Computed values

Within HSE06 hybrid DFT, monoclinic C2H2Cl4 (space group P21/c) (remark: doubtful) is found to have a mean electron mass of 1.66 m_e.
rhombohedral Ta2Nb3Ti2 (space group R-3m) (constrained to the Ta2W3Ti2 lattice) was studied in HISS, where its computed band gap equals 0.00 eV.
orthorhombic BaYAlO4 (space group Imma) was studied in PBE0, where its computed band gap equals 4.51 eV.
Within GGA-PBEsol, monoclinic Au2B2S2TeSe (space group C2) is found to have an energy of formation of -0.01 eV/atom.
monoclinic CrTlOCl4 (space group C2) (constrained to the MoTlOCl4 lattice) was studied in rev-vdW-DF2, where its largest spin moment on one atom equals 1.014 μB.
tetragonal LaAuGa6 (space group P4/mmm) ((001)-plane biaxial strain: -1.5%) was studied in r2SCAN meta-GGA, where its volume equals 19.3 Å³/atom.
Within r2SCAN meta-GGA, tetragonal CsRbCu2F6 (space group I422) (P = 6 GPa) (remark: doubtful) is found to have a lattice constant a of 5.845 Å, a lattice constant c of 7.898 Å, a mean distance to the nearest neighbour of 2.099 Å, a shortest distance from Cu to its first shell of neighbours of 1.886 Å and a longest distance from Cu to its first shell of neighbours of 1.974 Å.
rhombohedral LaScP2 (space group R-3m) (constrained to the LaYP2 lattice) was studied in HSE06 hybrid DFT, where its density of states within about 0.2 eV of the Fermi level equals 0.030 states/eV per atom.
Within GGA-PBEsol, tetragonal Ti3FePdNi3 (space group P4mm) is found to have a density of states within about 0.2 eV of the Fermi level of 1.169 states/eV per atom, a spin polarisation near the Fermi level of -12.96 % and a largest spin moment on one atom of 2.788 μB.
Within r2SCAN meta-GGA, hexagonal Cr4AlN3 (space group P63/mmc) is found to have an energy of formation of -0.56 eV/atom.
Within r2SCAN meta-GGA, Pb5Si10C (space group P3m1) (on the lattice of Sn5Si10C) is found to have a density of states within about 0.4 eV of the Fermi level of 0.259 states/eV per atom.
CH2ClI (space group Pna21) (+1% biaxial strain in the (001) plane) was studied in r2SCAN+D3(BJ), where its lattice constant a equals 8.086 Å, its lattice constant b equals 4.694 Å, its lattice constant c equals 21.03 Å, its density equals 2.936 g/cm³, its mean distance to the nearest neighbour equals 1.435 Å and its shortest distance from Cl to its first shell of neighbours equals 1.767 Å. As measured, CH2ClI (Pna21) has a = 7.967, b = 4.87, c = 21.351 Å (180 K, diffraction, on the paper's own axes).
Within rev-vdW-DF2, Sb4SeS2 (space group R-3m) is found to have an energy of formation of -0.21 eV/atom.
Within GLLB-SC, scheelite-type barium tungsten oxide (space group I41/a) (+4.5% shear, axes [001] and [110]) is found to have a computed smallest direct gap of 7.429 eV.
orthorhombic CrNi3 (space group Pmmm) was studied in r2SCAN meta-GGA (remark: doubtful: it relaxed to a cell whose proportions differ from the given one's by over 8%), where its volume equals 11.0 Å³/atom.
hexagonal Ni3AuIn2 (space group P6/mmm) ((0001)-plane biaxial strain: -0.8%) was studied in r2SCAN meta-GGA, where its computed band gap equals 0.00 eV.